{"compound": "Co3GeSi", "space_group": "Cmcm, #63", "system": "ferromagnetic", "method": "WC", "magnetic moment [μB per atom]": 0.23}
{"compound": "Li2InNiF8", "space_group": "Cmmm, #65", "method": "DFT-PBEsol", "remark": "doubtful", "directionally averaged hole effective mass (harmonic mean) [mₑ]": 4.802}
{"compound": "Mg2RuH6", "space_group": "Fm-3m, #225", "system": "at 3 GPa", "method": "MS2", "mean atomic volume [Å³/atom]": 7.7}
{"compound": "Nb4MoGa", "space_group": "P4/mcc", "method": "OFR2", "ΔH_f [eV per atom]": 0.08}
{"compound": "Ca4P2BrI", "space_group": "R-3m, #166", "method": "DFT-r2SCAN", "mass density [g/cm3]": 3.123, "average nearest-neighbor distance [angstrom]": 2.959, "a [angstrom]": 4.270, "c [angstrom]": 43.34, "⟨d⟩ from the P site to its 6 NNs [angstrom]": 2.845}
{"compound": "LaCoPb6", "space_group": "P4/mmm, #123", "method": "DFT-PBEsol", "mean atomic volume [Å³/atom]": 28.7}
{"compound": "NiAs-type magnesium telluride", "system": "+1% strain applied along the [1-100] axis", "observed": "unstrained MgTe (P63mc): volume 32.42 Å³/atom (diffraction)", "method": "DFT-HSE06", "mean atomic volume [Å³/atom]": 26.1}
{"compound": "SrMg2Ir4Si4", "space_group": "I-42m, #121", "method": "DFT (LDA)", "theoretical band gap [eV]": 0.00}
{"compound": "cesium dichlorobromide", "space_group": "P63/mmc, #194", "system": "biaxially strained by +1% in the (0001) plane", "method": "DFT-r2SCAN", "theoretical band gap [eV]": 2.90}
{"compound": "Ag2CaI4", "space_group": "C2/m, #12", "method": "DFT (LDA)", "theoretical band gap [eV]": 1.96}
{"compound": "MnPd2PtNi4", "space_group": "P4/mmm, #123", "method": "vdW-DF-cx", "magnetic moment [μB per atom]": 0.82}
{"compound": "NaBaZnBi", "space_group": "F-43m, #216", "system": "lattice fixed to that of NaBaHgBi", "method": "DFT-HSE06", "theoretical band gap [eV]": 0.95}
{"compound": "Be2F3I", "space_group": "Cm, #8", "method": "HSE06+D3", "theoretical min. direct gap [eV]": 6.109}
{"compound": "MoCrSb4", "space_group": "Cm, #8", "system": "biaxially strained by -1.2% in the (001) plane", "method": "HISS", "density of states within about 0.4 eV of the Fermi energy [states/eV per atom]": 0.270, "largest atomic spin magnetic moment [μB]": 3.635}
{"compound": "HfMnAuRh", "space_group": "F-43m, #216", "method": "LAK", "magnetic moment [μB per atom]": 1.17}
{"compound": "Ni2AuAgPb4", "space_group": "P2/m", "method": "DFT-HSE06", "remark": "doubtful", "density of states within about 0.2 eV of the Fermi energy [states/eV per atom]": 0.402}